YAl2Si2 (space group P-3m1) by DFT-PBEsol → cell parameter a 4.176 Å, c-axis length 6.494 Å, theoretical density 3.369 g/cc, mean nearest-neighbour distance 2.581 Å; vs experiment: a = 4.195, c = 6.581 Å (diffraction)
Hf2TiGeO8 (space group P2), +0.75% uniaxial strain along [001] by DFT-r2SCAN → cell parameter a 5.426 Å, unit-cell parameter b 5.433 Å, c-axis length 5.733 Å, theoretical density 6.758 g/cc, mean nearest-neighbour distance 1.927 Å, minimum distance from Hf to its nearest neighbors 2.032 Å
NbPBr (space group P-6m2) by PBE+D3(BJ) → cell parameter a 3.360 Å, c-axis length 24.16 Å, theoretical density 5.729 g/cc, mean nearest-neighbour distance 2.552 Å, minimum distance from Nb to its nearest neighbors 2.442 Å, maximum first-shell bond length around niobium 2.688 Å
ordered Sn0.75Si0.25O2 (space group Cmmm, No. 65), at 20 GPa by DFT-PBE → cell parameter a 6.384 Å, unit-cell parameter b 6.389 Å, c-axis length 6.110 Å, theoretical density 6.827 g/cc, mean nearest-neighbour distance 1.875 Å, minimum distance from Sn to its nearest neighbors 1.963 Å
InAl2P2As (space group P3m1) by DFT-PBE → cell parameter a 4.039 Å, c-axis length 9.968 Å, theoretical density 3.603 g/cc, mean nearest-neighbour distance 2.450 Å, minimum distance from In to its nearest neighbors 2.574 Å, maximum first-shell bond length around indium 2.575 Å
NdPd2Si2 (space group I4/mmm, No. 139), +0.8% biaxial strain in the (001) plane by DFT-PBEsol → cell parameter a 4.170 Å, c-axis length 9.959 Å, theoretical density 7.925 g/cc, mean nearest-neighbour distance 2.566 Å, minimum distance from Nd to its nearest neighbors 3.177 Å, maximum first-shell bond length around neodymium 3.247 Å; vs experiment: unstrained NdPd2Si2 (I4/mmm): a = 4.203, c = 9.891 Å (powder, diffraction)
BaO6SrTi2 (space group Amm2, No. 38) by DFT-PBE → cell parameter a 7.913 Å, unit-cell parameter b 5.677 Å, c-axis length 5.709 Å, theoretical density 5.396 g/cc, mean nearest-neighbour distance 2.063 Å
Ag2KPS4 (space group I-42m, No. 121) by DFT-PBEsol → cell parameter a 6.508 Å, c-axis length 8.291 Å, theoretical density 3.915 g/cc, mean nearest-neighbour distance 2.315 Å; vs experiment: a = 6.598, c = 8.155 Å (single crystal, 293 K, single-crystal X-ray diffraction)
O5Sb2 (space group P21/c, No. 14), +1.6% biaxial strain in the (100) plane by DFT-r2SCAN → cell parameter a 9.695 Å, unit-cell parameter b 4.925 Å, c-axis length 7.323 Å, theoretical density 6.576 g/cc, mean nearest-neighbour distance 1.952 Å, minimum distance from O to its nearest neighbors 1.888 Å; vs experiment: unstrained O5Sb2 (C2/c): density = 6.7 g/cm³
As2Ga3InP2 (space group Pmm2, No. 25), -0.5% biaxial strain in the (001) plane by DFT-PBEsol → cell parameter a 3.966 Å, unit-cell parameter b 3.978 Å, c-axis length 11.41 Å, theoretical density 4.943 g/cc, mean nearest-neighbour distance 2.419 Å, minimum distance from As to its nearest neighbors 2.436 Å
Na2Nb3S6 (space group R32, No. 155), +1% uniaxial strain along [0001] by DFT-PBEsol → cell parameter a 5.780 Å, c-axis length 43.61 Å, theoretical density 4.084 g/cc, mean nearest-neighbour distance 2.534 Å, minimum distance from Nb to its nearest neighbors 2.464 Å, maximum first-shell bond length around niobium 2.476 Å
Al3Ga4P7 (space group R3m, No. 160), R3m order with 29% unlike pairs by DFT-PBE → cell parameter a 3.893 Å, c-axis length 66.73 Å, theoretical density 3.280 g/cc, mean nearest-neighbour distance 2.382 Å